Computed values

1. merenskyite (palladium ditelluride): MACE-MPA-0 (machine-learned potential) atomic volume 25 A^3/atom; vs measured: volume 23.90 Å³/atom (113 K, diffraction)
2. BO₂N, freestanding sheet: GGA-PBEsol lattice constant a 2.334 Å, unit-cell edge length b 2.750 Å, average nearest-neighbor distance 1.434 Å, vertical height h between the lowest and highest atoms 2.620 Å, distance from oxygen to the closest atom in its first coordination shell 1.370 Å, longest O bond length in the first coordination shell 1.497 Å
3. tetragonal Sr₂TiRuO₆ (space group #127), under biaxial strain of +2% in the (001) plane: GGA-PBE calculated E_g 0.0 eV
4. monoclinic Ta₃VO₁₀ (space group #6): PBEsol+U atomic volume 13 A^3/atom
5. trigonal Ge₂PbC₃ (space group #156), uniaxial [0001] strain of -0.75%: MACE-MPA-0 (machine-learned potential) (remark: doubtful: it relaxed to a cell whose proportions differ from the given one's by over 8%) E_strain 0.292 meV atom⁻¹, σ_uniaxial (tensile > 0) -0.812 GPa
6. cubic MnZn (space group #221): GGA-PBEsol (remark: without LO-TO splitting) top zone-centre optical mode 253 cm⁻¹
7. monoclinic ordered InP₀.₅As₀.₅ (space group #6): GGA-PBEsol θ_D^el 260.9 K
8. cubic gallium(III) nitride, at p = 6 GPa: SevenNet-0 (machine-learned potential) atomic volume 11 A^3/atom; vs measured: GaN (P63mc) at ambient pressure: volume 11.52 Å³/atom (diffraction)